r2SCAN gives Ti4VN5 (space group R-3m, No. 166) (+0.75% biaxial strain in the (11-20) plane) a density of electronic states g(E) within roughly 0.2 eV on either side of the Fermi level of 0.462 states/eV per atom, a total energy per atom referenced to zero strain of 1.861 meV/atom and a mean in-plane stress σ_∥ (positive = tensile) of 4.567 GPa.
optB88-vdW gives MgAg4Sn (space group F-43m, No. 216) (remark: doubtful) a density of electronic states g(E) within roughly 0.2 eV on either side of the Fermi level of 0.187 states/eV per atom.
AM05 predicts that Sc3In2AlN6 (space group P3m1, No. 156) has a reciprocal of the direction-averaged inverse hole effective mass of 0.856 m0.
rigid-ion Morse (force field) gives Ba2CaTi3O9 (space group P4/mmm, No. 123) (+0.5% biaxial strain in the (001) plane) a total energy per atom referenced to zero strain of 0.477 meV/atom and a mean in-plane stress σ_∥ (positive = tensile) of 1.199 GPa.
HSE06@PBE predicts that MgHfO3 (space group Pnma, No. 62) has a computed bandgap of 6.3 eV.
PBE gives ordered Mg0.5Zn0.5O (space group Cm, No. 8) (-1% uniaxial strain along [100]) a longest Zn–X distance (X = first-shell neighbor) of 2.016 Å and a mean transverse strain ε_trans of 0.313 %.
PBE gives Ir2PtCuAl4 (space group Pm) a ΔH_f of -0.5 eV atom⁻¹.
PBEsol gives LiBO2 (space group P21/c) (remark: without LO-TO splitting) a highest optical phonon frequency at Γ of 1461 cm-1.
HSE06+D3(BJ)-ATM gives SrAl2ZrO6 (space group P4/mmm, No. 123) a computed bandgap of 3.1 eV.
PBEsol predicts that BaCuF4 (space group Cmc2_1, No. 36) (-3% uniaxial strain along [001], other dimensions held) has an avg. NN distance r_NN of 2.073 Å, a shortest Cu–neighbor distance in the first coordination shell of 1.914 Å and a longest Cu–X distance (X = first-shell neighbor) of 2.161 Å.
Measurements on unstrained Mn3O4 (I41/amd) find a saturation moment per atom of 0.267 μB (in a field of 10 kOe). optB88-vdW gives Mn3O4 (space group Fdd2, No. 43) (-2.4% uniaxial strain along [001], other dimensions held) a magnetization M of 0.0 Bohr magnetons per atom.
SevenNet-0 (machine-learned potential) gives ordered InP0.75Sb0.25 (space group Amm2, No. 38) a V/N of 29 Å³/atom.
Measurements on unstrained InN (P63mc) find a volume of 15.39 Å³/atom (diffraction). RPBE gives rock-salt InN (+0.8% biaxial strain in the (001) plane) a V/N of 14 Å³/atom.
PBE predicts that TiVCu3Pb3 (space group P4mm, No. 99) has a magnetization M of 0.3 Bohr magnetons per atom.
PBE predicts that CoNiSi4 (space group P4/mmm) (+1.5% uniaxial strain along [100]) has a density of electronic states g(E) within roughly 0.2 eV on either side of the Fermi level of 0.195 states/eV per atom, a total energy per atom referenced to zero strain of 1.746 meV/atom and a uniaxial tensile stress (negative in compression) of 3.062 GPa.
When HfO2 (phase not stated) is measured, the formation enthalpy is -271.5 kcal/mol (298 K). revPBE predicts that t-HfO2 has a ΔH_f of -3.2 eV atom⁻¹.
HSE03 predicts that a sheet of Pb2SeTe has a computed bandgap of 1.2 eV.
PBE predicts that Ag5CuSn2 (space group Pm) (-1.5% uniaxial strain along [100]) has a density of electronic states g(E) within roughly 0.2 eV on either side of the Fermi level of 0.266 states/eV per atom, a total energy per atom referenced to zero strain of 0.969 meV/atom and a uniaxial tensile stress (negative in compression) of -1.014 GPa.
r2SCAN gives Ta4C3Si (space group P6_3/mmc, No. 194) a C33 of 421.5 GPa, a C44 of 234.2 GPa, a Poisson's ratio (Voigt–Reuss–Hill average) of 0.271, an aggregate compressional wave velocity V_P of 6.056 km/s, a polycrystalline transverse sound velocity of 3.396 km/s and a Debye temperature from elastic constants of 486.3 K.
MACE-MPA-0 (machine-learned potential) predicts that Ti3Ir3GeSi2 (space group P-6, No. 174) (remark: without LO-TO splitting) has a highest optical phonon frequency at Γ of 420 cm-1.
PBE predicts that a sheet of Hf3S4Se2 (-1% uniaxial strain in its plane, at right angles to a shortest lattice vector) has a cell length a of 3.694 Å, a lattice parameter b of 18.93 Å, an avg. NN distance r_NN of 2.568 Å, a height difference Δz between the highest and lowest atoms of 3.313 Å, a shortest Hf–neighbor distance in the first coordination shell of 2.533 Å and a longest Hf–X distance (X = first-shell neighbor) of 2.693 Å.
PET-OMat-S+D3(BJ) (machine-learned potential) predicts that ordered Ga0.625Al0.375Se (space group P3m1, No. 156) (+2% biaxial strain in the (0001) plane) has a total energy per atom referenced to zero strain of 6.584 meV/atom and a mean in-plane stress σ_∥ (positive = tensile) of 2.083 GPa.
r2SCAN+D3(BJ) gives Al2SiO5 (space group Cmcm, No. 63) (remark: doubtful: it includes the strain energy of another functional's geometry) a ΔE (vs. Pnma phase) of 93.81 meV/atom.
PBE gives Mg2AgZn (space group Fm-3m) a V/N of 18 Å³/atom.